Simulation summary

r2SCAN predicts that rhombohedral InSc₃Te₆ [R3] has an incompressibility of 50 GPa.
r2SCAN+rVV10 gives triclinic Pt₃Na₂Sb₂O₁₂ [P1̄] an incompressibility of 80 GPa.
r2SCAN predicts that trigonal Mg₆Si₄C₄O₇ [P3̄m1] has an incompressibility of 186 GPa.
r2SCAN gives Ti2WB4 [Imm2] an incompressibility of 282 GPa.
r2SCAN+rVV10 gives rhombohedral ordered ZnTe₀.₅Se₀.₅ [R3m] an incompressibility of 59 GPa.
r2SCAN predicts that ZrCoSb [P63mc] has an incompressibility of 133 GPa. As measured, ZrCoSb (F-43m) has a bulk modulus of 135 GPa.
r2SCAN gives orthorhombic Al₅Au₃Sc₂ [Cmc2₁] an incompressibility of 113 GPa.
r2SCAN gives orthorhombic Ir₃VTa₂Ge₃ [Imm2] an incompressibility of 210 GPa.
r2SCAN gives cubic Ac₄Ge₃ [I4̄3d] an incompressibility of 44 GPa.
r2SCAN gives CdZnI4 [P-43n] an incompressibility of 5 GPa.
r2SCAN gives trigonal Y₄BaLi₂Te₆ [P3m1] an incompressibility of 47 GPa.
r2SCAN+U predicts that monoclinic NiCs₃O₃ [P2₁/c] has an incompressibility of 27 GPa.
PBEsol predicts that orthorhombic RhMg₅Y [Cmcm] has an incompressibility of 53 GPa.
r2SCAN predicts that tetragonal In₂KO₃ [I4/mmm] has an incompressibility of 77 GPa.
r2SCAN gives cubic GaCa₃O [Pm3̄m] an incompressibility of 56 GPa.
r2SCAN gives orthorhombic Ga₂Be₂O₅ [Ima2] an incompressibility of 195 GPa.